Calculated properties

Ti₆C₃N₂ [C2/m]; TPSS; electronic DOS in a window of about ±0.4 eV centered on the Fermi energy: 0.357 states/eV per atom
FePdCu2 [I-4m2]; EAM (force field); average volume per atom: 12.7 Å3/atom
Co₂Cu [I4/mcm]; MS-PBEl; electronic DOS in a window of about ±0.2 eV centered on the Fermi energy: 0.632 states/eV per atom; degree of spin polarisation around EF: -50.58 %; highest spin magnetic moment among all atomic sites: 1.852 Bohr magnetons
Pd₃Te₈ [R-3], +2.4% strain along the [0001] axis, no transverse cell relaxation; DFT-PBEsol; calculated electronic band gap: 0.00 eV
BaSrCaPbSe₄ [P1]; DFT-HSE06; energy relative to the P2/m ordering: -7.031 meV per atom
MgZn₃STe₃ [Amm2]; PET-OMat-S (machine-learned potential); lowest q = 0 optical phonon frequency ν_opt (minus sign if imaginary): 31.51 cm^-1
B₆NP₅ [Pmm2], biaxially strained by +1.5% in the (001) plane; DFT-r2SCAN; directionally averaged hole effective mass (harmonic mean): 0.283 m_0; median energy of optical excitations: 6.574 eV; total energy per atom referenced to zero strain: 6.065 meV per atom; average in-plane stress (tensile positive): 6.130 GPa
CuPdAu₂In [P3m1]; DFT-PBEsol; electronic DOS in a window of about ±0.4 eV centered on the Fermi energy: 0.367 states/eV per atom
ZrAl₂N [Cmmm]; DFT-HSE06 (remark: doubtful); Fermi velocity averaged over the Fermi surface: 7.042 10⁵ m/s
ZrMoWO₈ [Cm], +1.5% uniaxial deformation along [010]; GW (G₀W₀@HSE06); calculated electronic band gap: 5.04 eV
LaNi₄Ga₂Al [R-3m]; DFT-PBEsol; average volume per atom: 14.7 Å3/atom
TaV₂Ni₆Cd₃ [Cmmm]; DFT-PBEsol; average volume per atom: 13.4 Å3/atom
manganese ditelluride (MnTe₂) [Cmce], biaxially strained by +0.8% in the (001) plane; rev-vdW-DF2; magnetic moment: 0.93 μB/atom
C₄H₃N₃ [Pc]; r2SCAN+D3(BJ); average volume per atom: 10.4 Å3/atom; vs observed: volume = 10.74 Å³/atom (158 K, diffraction)
Ga3Al2As5 [I-4m2]; GFN1-xTB (tight binding); average volume per atom: 23.1 Å3/atom
YC₁₂ [Fm-3m]; DFT-PBEsol; enthalpy of formation: 1.87 eV per atom